| Crystal | Space group | Functional | Result | experiment |
|---|---|---|---|---|
| Ti7Fe9Al2 | P-31m | r2SCAN | magnetic moment 0.00 Bohr magnetons per atom | - |
| LaTiNbO6 | P312, trigonal | r2SCAN | V/N 13.5 A^3/atom | - |
| NaSrP | P-62m, hexagonal | LAK | V/N 25.4 A^3/atom | - |
| MnCrTiO4 | P4_1, tetragonal | r2SCAN+U | V/N 11.2 A^3/atom | - |
| V4RuC3 | R-3m, rhombohedral | r2SCAN | V/N 10.1 A^3/atom | - |
| AgZnPS4 | Pna2_1, orthorhombic | r2SCAN | crystal density 3.77 g/cm^3; energy relative to the most stable decomposition products -11 meV per atom; E_coh per atom 3.26 eV atom⁻¹ | density 3.829 g/cm³ (orthorhombic, calculated from X-ray cell) |
| MnGa2Se4 | I-4 | r2SCAN+rVV10 | V/N 24.6 A^3/atom | volume 24.76 Å³/atom (diffraction) |
| KTlHgF6 | P-6 | HSE06 | calculated bandgap energy 3.53 eV | - |